Calculated properties

CHGNet 0.3.0 (machine-learned potential) predicts that monoclinic MnFe3Ni4 (No. 10) (-0.75% biaxial strain in the (001) plane) has a volume of 11.1 Å³ per atom.
PET-OMat-S (machine-learned potential) gives rhombohedral Ti4TaC5 (No. 166) a volume of 10.4 Å³ per atom.
DFT-PBEsol gives rhombohedral Ge3Sn3N8 (No. 166) (+1% biaxial strain in the (11-20) plane) a volume of 11.7 Å³ per atom.
PET-OMat-S (machine-learned potential) predicts that trigonal Cd2BeS2Se (No. 156) has a volume of 23.2 Å³ per atom.
MACE-MPA-0 (machine-learned potential) predicts that monoclinic Y2HfSiO7 (No. 8) has a volume of 14.9 Å³ per atom.
MACE-MPA-0 (machine-learned potential) predicts that tetragonal Li6BiAs (No. 123) has a volume of 16.6 Å³ per atom.
RPBE+D3 predicts that trigonal Se (P3221) (at 1.5 GPa) has a volume of 25.1 Å³ per atom. Experimentally, Se (P3121) at ambient pressure has a volume of 26.10 Å³/atom (diffraction).
DFT-PBEsol predicts that MnFe5 (P-3m1) (+0.75% biaxial strain in the (0001) plane) has a volume of 10.9 Å³ per atom.
rVV10 gives MoO3-II (P21/m) a volume of 12.9 Å³ per atom. In the lab, MoO3 (Pnma) shows a volume of 12.69 Å³/atom (diffraction).
MACE-MPA-0 (machine-learned potential) gives tetragonal NaAgSe (No. 139) a volume of 32.4 Å³ per atom.
CHGNet 0.3.0 (machine-learned potential) predicts that spinel ZnNi2O4 has a volume of 10.3 Å³ per atom.
rev-vdW-DF2 predicts that trigonal WSn3S7Se (No. 156) has a volume of 22.2 Å³ per atom.
DFT-PBE predicts that orthorhombic Ti3Zn (No. 25) (-1.5% biaxial strain in the (001) plane) has a volume of 16.2 Å³ per atom.
MACE-MPA-0 (machine-learned potential) predicts that monoclinic Cu2Ag5In3 (No. 6) (+1.5% biaxial strain in the (001) plane) has a volume of 19.5 Å³ per atom.
PET-OMat-S (machine-learned potential) gives monoclinic Li6Hf2O7 (No. 15) (+1.5% biaxial strain in the (001) plane) a volume of 10.6 Å³ per atom.
PET-OMat-S (machine-learned potential) gives cubic Cs (No. 229) a volume of 114.7 Å³ per atom. When Cs (Im-3m) is measured, the volume is 111.66 Å³/atom (78 K, diffraction).
PET-OMAD-S (machine-learned potential) gives orthorhombic YInN2 (No. 59) a volume of 13.4 Å³ per atom.
CHGNet 0.3.0 (machine-learned potential) gives Hf4CN3 (C2/m) (-3% biaxial strain in the (001) plane) a volume of 11.6 Å³ per atom.
DFT-r2SCAN predicts that monoclinic Ti2PdNiSi2 (No. 11) has a volume of 13.8 Å³ per atom.
DFT-PBEsol gives trigonal TiO2 (No. 152) (+3.6% biaxial strain in the (0001) plane) a volume of 20.1 Å³ per atom. Measurements on unstrained TiO2 (P42/mnm) find a volume of 10.41 Å³/atom (diffraction).
DFT-PBEsol predicts that zinc-blende BP (No. 216) has a volume of 11.5 Å³ per atom. Measurements on BP (F-43m) find a volume of 11.77 Å³/atom (diffraction).
DFT-PBE predicts that tetragonal CrTiHfN3 (No. 107) has a volume of 10.2 Å³ per atom.
PET-MAD-S 1.6 (machine-learned potential) gives tetragonal ZrHfSe4 (No. 115) a volume of 24.2 Å³ per atom.
DFT-PBEsol predicts that orthorhombic TiGaSb (No. 43) (+2.4% biaxial strain in the (010) plane) has a volume of 18.6 Å³ per atom.
DFT-PBEsol predicts that cubic In2Ge2O7 (No. 227) has a volume of 10.6 Å³ per atom. In experiments on In2Ge2O7 (C2/m), the volume is 12.73 Å³/atom (300 K, diffraction).
PET-OMat-S (machine-learned potential) gives rhombohedral TiVO3 (No. 148) a volume of 11.0 Å³ per atom.
DFT (LDA) gives cubic SrTiO3 (No. 221) (+3% biaxial strain in the (001) plane) a volume of 12.0 Å³ per atom. Experiment gives unstrained SrTiO3 (Pm-3m) a volume of 11.91 Å³/atom (diffraction).
RPBE gives rhombohedral GaAlN2 (No. 160) a volume of 11.4 Å³ per atom.
DFT-PBE predicts that orthorhombic Sc6AlN7 (No. 71) has a volume of 11.1 Å³ per atom.
MACE-MPA-0 (machine-learned potential) predicts that orthorhombic AuAsS (No. 62) (remark: doubtful: it relaxed to a cell whose proportions differ from the given one's by over 8%) has a volume of 24.3 Å³ per atom.
PET-OMat-S (machine-learned potential) gives CoCuGa6 (P-6m2) a volume of 16.0 Å³ per atom.
DFT-PBEsol predicts that monoclinic Sn2Ge3Se5 (No. 12) (+1% biaxial strain in the (001) plane) has a volume of 23.6 Å³ per atom.